Within PET-OMat-S (machine-learned potential), GaSbP2 (P3m1, No. 156) is found to have a volume of 26 Å³ per atom.
Within MACE-MPA-0 (machine-learned potential), PdNi3 (Cmmm) (-1% uniaxial strain along [001]) is found to have a volume of 12 Å³ per atom.
Within SCAN, Ni (nickel) (+1.6% [001] uniaxial strain) is found to have a volume of 10 Å³ per atom. Experimentally, unstrained Ni (Fm-3m) has a volume of 10.94 Å³/atom (diffraction).
Within MACE-MPA-0 (machine-learned potential), HfTiC (R3m, No. 160) ((0001) in-plane biaxial strain of -0.5%) is found to have a volume of 15 Å³ per atom.
MgSn2ZnO4 (Pmmm) was studied in DFT (PBE), where its volume equals 14 Å³ per atom.
Within DFT (PBE), In4Al3P3As4 (R3m) (+1% biaxial strain in the (0001) plane) is found to have a volume of 26 Å³ per atom.
CuPF4 (Cmmm) (at 8 GPa) was studied in DFT (PBEsol), where its volume equals 12 Å³ per atom.
Within PET-OMat-S (machine-learned potential), Pb3Sn2HgS6 (P4mm, No. 99) (at a pressure of 0.5 GPa) is found to have a volume of 25 Å³ per atom.